Calculated properties

Ho2O3 [C2/m, #12] / PBEsol (remark: 4f moments left out) / magnetic moment: 0.00 μB/atom
SrCu2SnSe4 [Ama2, #40] / r²SCAN+rVV10 / volume per atom: 24.6 Å3/atom
ScAuGe [P63mc] / r2SCAN / volume per atom: 18.6 Å3/atom; vs experiment: volume = 18.34 Å³/atom (diffraction)
CuMoF8 [I-4m2, #119] / r²SCAN+U / mass per unit volume: 4.24 g/cm³
Co3Ni [Fm-3m] / r2SCAN / mass per unit volume: 8.98 g/cm³ / energy relative to competing phases: 66 meV atom⁻¹ / cohesive energy per atom: 4.66 eV/atom / DOS at the Fermi level: 0.81 per eV per atom
FeCrBr4 [Pc, #7] / r²SCAN+U+rVV10 / site magnetic moment (max.): 3.61 Bohr magnetons / saturation magnetization: 0.00 T / E(lowest non-FM order) − E(FM): -6.2 meV per magnetic atom
Mg(ClO4)2·2H2O [C2/m, #12] / r²SCAN+D3 / magnetic moment: 0.00 μB/atom
Rb2Te3 [Cmc2_1, #36] / r2SCAN / magnetic moment: 0.00 μB/atom